First-principles data

When Mn on the Nb site (MnNb) in monoclinic wolframite ScNbO4 (sublattice concentration 1/4) is calculated with DD-r2SCANH, the calculated widest band gap in the vicinity of the Fermi level is 2.465 eV, the calculated energy separation between the highest filled and lowest empty states is 1.159 eV, the total spin moment per cell is 2 μB and the maximum local spin moment is 2.765 μB. Experiment gives undoped ScNbO4 (monoclinic wolframite-type, P2/c) a band gap of 4.8 eV (powder, UV-vis diffuse reflectance).

We ran rVV10 on Ge3Bi10Se2Te21 [Cm] (middle pair) and found that its calculated widest band gap in the vicinity of the Fermi level is 0.372 eV and its calculated energy separation between the highest filled and lowest empty states is 0.372 eV.

When Be4Cd11GaSe16 [I-42m] is calculated with HSE06, the calculated widest band gap in the vicinity of the Fermi level is 1.793 eV and the calculated energy separation between the highest filled and lowest empty states is 0.000 eV.

We ran DD-r2SCANH on a neutral Ba vacancy defect (VBa) in langasite Ba3Fe3Si2TaO14 (46-site supercell) (remark: not the ground state) and found that its calculated widest band gap in the vicinity of the Fermi level is 2.433 eV, its calculated energy separation between the highest filled and lowest empty states is 2.433 eV, its total spin moment per cell is 28 μB and its maximum local spin moment is 4.055 μB.

We ran rVV10 on a neutral Br vacancy defect (Va_Br) in VBr2 [P-3m1] (27-site supercell) (remark: not the ground state) and found that its calculated widest band gap in the vicinity of the Fermi level is 0.750 eV and its calculated energy separation between the highest filled and lowest empty states is 0.750 eV.

When Cr on the Sn site (CrSn) in rutile SnO2 (sublattice concentration 1/8) is calculated with r2SCANh (remark: doubtful), the calculated widest band gap in the vicinity of the Fermi level is 1.569 eV. When undoped SnO2 (P42/mnm) is measured, the band gap is 3.6 eV (bulk).

When Zn on the Fe site (ZnFe) in Cs4Fe2O5 [C2/c] (sublattice concentration 1/8) is calculated with HSE06 (remark: not the ground state; doubtful), the calculated widest band gap in the vicinity of the Fermi level is 1.687 eV.

When a neutral Sb vacancy (site 2 of 4) in In5AsSb4 [Cm] (30-atom cell) is calculated with HSE06, the calculated widest band gap in the vicinity of the Fermi level is 0.333 eV and the calculated energy separation between the highest filled and lowest empty states is 0.000 eV.

When a neutral Te-on-S antisite (site 1 of 2) in Ge7S2Se4Te [Cm] (42-atom cell) is calculated with MS1, the calculated widest band gap in the vicinity of the Fermi level is 0.264 eV and the calculated energy separation between the highest filled and lowest empty states is 0.264 eV.

We ran HSE06 on Se on the Sb site (SeSb) in Al4As3Sb [I-42m] (sublattice concentration 1/4) and found that its calculated widest band gap in the vicinity of the Fermi level is 1.632 eV and its calculated energy separation between the highest filled and lowest empty states is 0.000 eV.

We ran r2SCAN+D3(BJ) on Sc on the Ti site (ScTi) in tetragonal BaTiO3 [P4mm] (sublattice concentration 1/8) and found that its calculated widest band gap in the vicinity of the Fermi level is 2.436 eV and its calculated energy separation between the highest filled and lowest empty states is 0.000 eV. In the lab, undoped BaTiO3 (tetragonal, P4mm) shows a band gap of 3.2 eV.

When Be substituting for Pt in PtS [P42/mmc] (1 in 16) is calculated with PBEsol, the calculated widest band gap in the vicinity of the Fermi level is 0.446 eV and the calculated energy separation between the highest filled and lowest empty states is 0.446 eV. In the lab, undoped PtS (tetragonal, B17, P42/mmc) shows an optical gap of 0.8 eV (polycrystal).

We ran DD-r2SCANH on KAuC2 [P4/mmm] and found that its calculated widest band gap in the vicinity of the Fermi level is 3.548 eV and its calculated energy separation between the highest filled and lowest empty states is 3.548 eV.

We ran HSE06 on Th2N2S [P-3m1] and found that its calculated widest band gap in the vicinity of the Fermi level is 2.454 eV and its calculated energy separation between the highest filled and lowest empty states is 2.454 eV.

When Ga on the Al site (GaAl) in AgAlSe2 [P-4m2] (sublattice concentration 1/8) is calculated with HSE06, the calculated widest band gap in the vicinity of the Fermi level is 1.667 eV and the calculated energy separation between the highest filled and lowest empty states is 1.667 eV. As measured, undoped AgAlSe2 (chalcopyrite, I-42d) has a band gap of 2.55 eV.

When F on the O site (FO) (site 1 of 2) in CdBi2PbO6 [R3] (sublattice concentration 1/24) is calculated with r2SCAN+rVV10 (remark: doubtful: the cells may differ in a second way, such as a distortion that only some of them made, so their differences needn't come from the stated change), the calculated widest band gap in the vicinity of the Fermi level is 0.996 eV and the calculated energy separation between the highest filled and lowest empty states is 0.498 eV.

When In5Al3As8 [R3m] is calculated with PBEsol (remark: doubtful: it relaxed to a cell whose proportions differ from the given one's by over 8%), the calculated widest band gap in the vicinity of the Fermi level is 0.240 eV and the calculated energy separation between the highest filled and lowest empty states is 0.240 eV.

We ran DD-r2SCANH on a neutral Br-on-Cl antisite in RbBrCl2 [R-3m] (48-atom cell) and found that its calculated widest band gap in the vicinity of the Fermi level is 5.010 eV and its calculated energy separation between the highest filled and lowest empty states is 5.010 eV.

When Sb on the As site (SbAs) (site 5 of 5) in In5Al3P3As5 [Pm] (sublattice concentration 1/10) is calculated with HISS, the calculated widest band gap in the vicinity of the Fermi level is 1.862 eV and the calculated energy separation between the highest filled and lowest empty states is 1.862 eV.

When Ti on the Pb site (TiPb) in rocksalt PbTe [Fm-3m] (sublattice concentration 1/16) is calculated with r2SCAN (remark: doubtful: the run may have ended in a false, metastable or unconverged electronic or spin state), the calculated widest band gap in the vicinity of the Fermi level is 1.004 eV and the calculated energy separation between the highest filled and lowest empty states is 0.000 eV. Experimentally, undoped PbTe (rock salt, Fm-3m) has a band gap of 0.19 eV (4 K, earlier experiment).

When a neutral Te self-interstitial (Te_i) in Cd3Se2Te [I-4m2] (30-site supercell) is calculated with HSE06, the calculated widest band gap in the vicinity of the Fermi level is 1.226 eV and the calculated energy separation between the highest filled and lowest empty states is 1.226 eV.

We ran r2SCAN+SOC on FeGa3 [P42/mnm] and found that its calculated widest band gap in the vicinity of the Fermi level is 0.608 eV and its calculated energy separation between the highest filled and lowest empty states is 0.608 eV.

We ran r2SCAN on K on the Na site (KNa) in NaC2O2 [P2_1/c] (sublattice concentration 1/8) and found that its calculated widest band gap in the vicinity of the Fermi level is 2.876 eV and its calculated energy separation between the highest filled and lowest empty states is 2.876 eV.

We ran HSE06 on P substituting for Se (next to 6 Pb) in MgPb5SSe5 [P2/m] (1 in 10) and found that its calculated widest band gap in the vicinity of the Fermi level is 0.470 eV and its calculated energy separation between the highest filled and lowest empty states is 0.000 eV.